When a neutral missing Si atom (next to 2 Co, 2 Ni and 6 Si) in CoNi3Si8 (space group Cmmm) (simulation box of 24 atoms) is calculated with PBE, the density of states within about 0.4 eV of the Fermi energy is 0.285 states/eV per atom.
We ran PET-OMat-S (machine-learned potential) on Ti2WVO8 (space group Cm) and found that its bulk modulus B is 159 GPa.
When the (110) surface of stishovite (SiO2) (space group P42/mnm) (5.9 Å film) is calculated with PBE+D3(BJ), the EA is 4.23 eV. As measured, SiO2 (amorphous) has an electron affinity of 0.9 eV (298 K).
We ran HSE03 on ordered Mg0.5Cd0.5AlInS4 (space group Imm2) and found that its calculated electronic band gap is 2.59 eV.
When InGaNAs (space group P3m1) is calculated with PBE, the length of lattice vector a is 3.807 Å, the length of lattice vector c is 6.270 Å, the ρ is 5.769 g cm⁻³, the ⟨dNN⟩ is 2.159 Å and the closest atom–atom distance is 1.969 Å.
We ran LDA on Ge substituting for In (site 1 of 3) in In3AlO6 (space group R3) (1 in 12) (remark: doubtful: it includes the strain energy of another functional's geometry) and found that its substitution energy is 1.24 eV.
We ran HSE06@PBE on a (11-20)-oriented surface of 2H-Si0.5Ge0.5 (film thickness: 9.9 Å, termination: H) and found that its EA is 3.03 eV.
When GaAlAs2 (space group P3m1) is calculated with PBEsol, the formation energy is -0.36 eV/atom.
We ran PBE+D3(BJ) on a sheet of Janus SnSSe (space group P3m1) (3 layers) (remark: doubtful) and found that its EA is 5.72 eV.
We ran PBEsol on alpha-Fe2O3 (space group R-3c) (remark: doubtful) and found that its V/N is 8.4 A^3/atom. In the lab, Fe2O3 (R-3c) shows a volume of 10.09 Å³/atom (diffraction).
When MgZn2S2Se (space group I-4m2) is calculated with PBE, the mh* (harmonic average over directions) is 0.418 m_e, the Voigt–Reuss–Hill shear modulus is 25.70 GPa, the Hill Young's modulus EH is 67.66 GPa, the elastic constant C11 is 105.0 GPa and the elastic constant C12 is 29.38 GPa.
We ran r2SCANh on a nanosheet of ZrSnS4 (space group P2/m) (3 monolayers) and found that its calculated electronic band gap is 0.99 eV.